First-principles data

Task: estimate the LDA (VWN) result for ZrHf₂NbN₄ (Cmmm).
Answer: density of states N(E) averaged over approximately EF ± 0.2 eV 0.369 states/eV per atom

Task: estimate the DFT-PBEsol result for WSiC₂ (P3m1) (+1% strain applied along the [11-20] axis).
Answer: density of states N(E) averaged over approximately EF ± 0.2 eV 0.347 states/eV per atom

Q: What does RPBE give for BaNiS₂ (P4/nmm) (remark: doubtful)?
A: The density of states N(E) averaged over approximately EF ± 0.2 eV is 0.483 states/eV per atom.

Q: What does DFT-PBEsol give for CuZr (Pm-3m) (ε_biax = +1.5% in the (111) plane)?
A: The density of states N(E) averaged over approximately EF ± 0.2 eV is 1.371 states/eV per atom, the Fermi velocity averaged over the Fermi surface is 2.995 10⁵ m/s, the max. atomic spin moment ms is 0.000 Bohr magnetons, the ΔE vs. the undeformed cell is 4.186 meV atom⁻¹ and the mean in-plane stress σ∥ (positive = tensile) is 2.854 GPa.

Task: estimate the PBE+D3(BJ) result for VWN₂Se₂ (P4/mmm) (+3% (001) biaxial strain, out-of-plane dimension fixed) (remark: doubtful: the average over energy may be far from the value at the Fermi level itself, and can even change the other way).
Answer: density of states N(E) averaged over approximately EF ± 0.2 eV 0.596 states/eV per atom and degree of spin polarisation around EF 17.00 %

Q: What does DFT-PBEsol give for La₂NiAlO₆ (P4/mmm) (remark: doubtful)?
A: The density of states N(E) averaged over approximately EF ± 0.2 eV is 0.099 states/eV per atom, the degree of spin polarisation around EF is 0.50 % and the max. atomic spin moment ms is 0.157 Bohr magnetons.

Q: What does LAK give for Nb4CN3 (Cmmm) (+3% shear strain between [001] and [100])?
A: The density of states N(E) averaged over approximately EF ± 0.2 eV is 0.363 states/eV per atom.

Q: What does DFT-PBE give for LaMnSbO (P4/nmm) (remark: not the ground state)?
A: The density of states N(E) averaged over approximately EF ± 0.2 eV is 0.640 states/eV per atom, the degree of spin polarisation around EF is -9.23 % and the max. atomic spin moment ms is 3.440 Bohr magnetons.
Experiment gives it an ordered moment of 3.45 μB (for Mn, 1.5 K, neutron powder diffraction).

Q: What does DFT (r2SCAN) give for LiAg₂Pb (Fm-3m) (lattice fixed to that of LiAg₂Sn)?
A: The density of states N(E) averaged over approximately EF ± 0.2 eV is 0.221 states/eV per atom and the Fermi velocity averaged over the Fermi surface is 11.88 10⁵ m/s.

Q: What does DFT (LDA) give for MoReTe₄ (P-6m2)?
A: The density of states N(E) averaged over approximately EF ± 0.2 eV is 0.605 states/eV per atom.

Q: What does DFT (LDA) give for hexagonal WC (P-6m2) (ε_biax = -3% in the (0001) plane)?
A: The density of states N(E) averaged over approximately EF ± 0.2 eV is 0.132 states/eV per atom, the ΔE vs. the undeformed cell is 59.63 meV atom⁻¹ and the mean in-plane stress σ∥ (positive = tensile) is -32.28 GPa.

Q: What does rVV10 give for BaPd2PAs (P4mm)?
A: The density of states N(E) averaged over approximately EF ± 0.2 eV is 0.362 states/eV per atom.

Task: estimate the DFT-PBEsol result for TaNbN₂ (Pmm2) (ε_biax = +1% in the (001) plane) (remark: doubtful).
Answer: density of states N(E) averaged over approximately EF ± 0.2 eV 0.059 states/eV per atom

Q: What does DFT-PBE give for IrCuAl2 (P4/mmm)?
A: The density of states N(E) averaged over approximately EF ± 0.2 eV is 0.276 states/eV per atom, the Fermi velocity averaged over the Fermi surface is 7.059 10⁵ m/s, the VRH shear modulus G is 73.21 GPa, the isotropic Young's modulus in the Voigt–Reuss–Hill (VRH) scheme is 191.1 GPa, the single-crystal elastic constant C11 is 236.6 GPa and the single-crystal elastic constant C12 is 123.1 GPa.

Task: estimate the DFT-PBE result for GaAl₂ (Immm).
Answer: density of states N(E) averaged over approximately EF ± 0.2 eV 0.398 states/eV per atom and Fermi velocity averaged over the Fermi surface 13.35 10⁵ m/s

Task: estimate the LDA (VWN) result for RuNiAl₂ (P4/mmm) (+2% (110) biaxial strain, out-of-plane dimension fixed).
Answer: density of states N(E) averaged over approximately EF ± 0.2 eV 0.357 states/eV per atom and Fermi velocity averaged over the Fermi surface 5.254 10⁵ m/s

Task: estimate the r²SCAN+rVV10 result for Ru₂Cl₃Br₃ (Amm2) (ε_biax = +1.6% in the (001) plane).
Answer: density of states N(E) averaged over approximately EF ± 0.2 eV 0.754 states/eV per atom

Q: What does DFT-PBEsol give for ZrTiSi2 (P21/m)?
A: The density of states N(E) averaged over approximately EF ± 0.2 eV is 0.291 states/eV per atom.

Q: What does MS2 give for SiC (Pmm2)?
A: The density of states N(E) averaged over approximately EF ± 0.2 eV is 0.155 states/eV per atom.

Q: What does PBE+D3(BJ) give for WReSe₄ (Cm)?
A: The density of states N(E) averaged over approximately EF ± 0.2 eV is 0.383 states/eV per atom.

Task: estimate the DFT-PBE result for ZrNbCN (R3m).
Answer: density of states N(E) averaged over approximately EF ± 0.2 eV 0.326 states/eV per atom and Fermi velocity averaged over the Fermi surface 6.793 10⁵ m/s

Task: estimate the DFT-PBEsol result for MnFeNi (Imm2) (ε_biax = -2.4% in the (001) plane) (remark: doubtful: the average over energy may be far from the value at the Fermi level itself, and can even change the other way).
Answer: density of states N(E) averaged over approximately EF ± 0.2 eV 1.440 states/eV per atom

Q: What does LAK give for Hg₂AsF (P-6m2)?
A: The density of states N(E) averaged over approximately EF ± 0.2 eV is 0.256 states/eV per atom and the Fermi velocity averaged over the Fermi surface is 6.323 10⁵ m/s.

Q: What does rev-vdW-DF2 give for Pd₂GeSi (P2₁) (+1.6% (001) biaxial strain, out-of-plane dimension fixed)?
A: The density of states N(E) averaged over approximately EF ± 0.2 eV is 0.300 states/eV per atom.